First-principles data

formula  space group  case  method  remark  theoretical band gap Eg [eV]  experiment
Cs3RhCl6 (cesium rhodium chloride)  R-3, No. 148  -  DD-RSH-CAM  -  6.23  -
Pb5CdSe3Te3  P3m1, No. 156  biaxially strained by -4.5% in the (11-20) plane  HLE17  -  0.95  -
silver selenogallate  Fdd2, No. 43  -  B3LYP  -  1.62  AgGaSe2 (I-42d): band gap = 1.79 eV (single crystal, 80 K, optical absorption edge)
Al3N2P  Cmc2_1, No. 36  lattice fixed to that of Ga3N2P  GW (G₀W₀@r2SCAN)  -  4.06  -
SnTaO3 (tin tantalum oxide)  C2, No. 5  -  r2SCANh  doubtful  0.35  -
Ti2HfS4Se2  Cm  at 4 GPa  DFT-LDA  -  0.00  -
In3Al2PSb4  Cm, No. 8  applied [010]–[001] shear of +1.5%  HSE06 hybrid DFT  -  0.82  -
PF3  Ama2  -  r2SCAN+D3(BJ)  -  6.18  -
C12H12S4  P2_1/c, No. 14  2 GPa  HSE06+D3(BJ)  -  2.14  -
AgCdSbS4  P1  -  r2SCAN50  -  3.74  -
r-boron monosulfide  -  -  HSE06 hybrid DFT  -  2.97  band gap = 3.1 eV (rhombohedral layered r-BS, powder, 300 K, UV-visible absorption spectroscopy)
HgIn4P4Se  R3m, No. 160  -  TPSS  -  0.37  -
Cu3AsSe4  Amm2, No. 38  -  DFT (PBEsol)  -  0.00  Cu3AsSe4 (I-42m): band gap = 0.88 eV (298 K)
Al3GaP4S12Se4  P1, No. 1  biaxially strained by -0.5% in the (001) plane  DFT (PBEsol)  -  1.74  -
Sc6SnGeS4  C2/m, No. 12  +2% uniaxial strain parallel to [010]  HSE06 hybrid DFT  -  0.00  -
Na2TlNbO4 (sodium thallium niobium oxide)  I-42m, No. 121  (110) biaxial strain, ε∥ = +2%, ε⊥ = 0  HSE06 hybrid DFT  -  4.58  -
intermetallic La4Ag3Au  P4/mmm, No. 123  -  LAK  -  0.00  -
MoSi2-type Cr2Al  -  +2% uniaxial deformation along [100], cell otherwise fixed  DFT-LDA  -  0.00  -
Sr3NiAs2O9  P-3m1, No. 164  lattice fixed to that of Sr3NiSb2O9  optB88-vdW  -  0.00  -
TiSnPtSe6 (titanium tin platinum selenide)  P3m1, No. 156  -  HSE06+D3(BJ)  doubtful  0.36  -
intermetallic ZrV3  P4/nmm, No. 129  -  HISS+SOC  doubtful: it relaxed to a cell whose proportions differ from the given one's by over 8%  0.00  -
MoRuIrO6 (molybdenum ruthenium iridium oxide)  P-3m1, No. 164  2 GPa  HSE06 hybrid DFT  -  0.00  -
Pb3SnTe4 (lead tin telluride)  C2/m, No. 12  -  HSE06 hybrid DFT  -  0.91  -
intermetallic Ni2Cu  P-3m1, No. 164  (0001) biaxial strain, ε∥ = +1.5%, ε⊥ = 0  revTPSS  -  0.00  -
CuMoO4  Cmcm  -  DFT (PBEsol)  doubtful: the gap is so narrow that the bands may be crossed or inverted  0.11  -
NaAu3HfTe4 (sodium gold hafnium telluride)  P-43m, No. 215  (001) biaxial strain, ε∥ = +3.6%, ε⊥ = 0  r2SCANh  -  1.05  -
Mg6MnO8 (magnesium manganese oxide)  Fm-3m, No. 225  -1% uniaxial strain parallel to [001]  HSE06 hybrid DFT  -  4.17  -
HfNi6Ge6 (hafnium nickel germanide)  P6/mmm, No. 191  -  GAM  -  0.00  -
L12 Pd3Sn  -  biaxially strained by -1% in the (001) plane  DFT (PBEsol)  -  0.00  -
intermetallic Rh5Co  P-3m1, No. 164  biaxially strained by -0.5% in the (0001) plane  HSE06 hybrid DFT  -  0.00  -
C6H4BrPO2  P1  at 2 GPa  rVV10  -  2.27  -
Rb2SCl4Br2  I4/mmm, No. 139  -  HSE06 hybrid DFT  -  2.57  -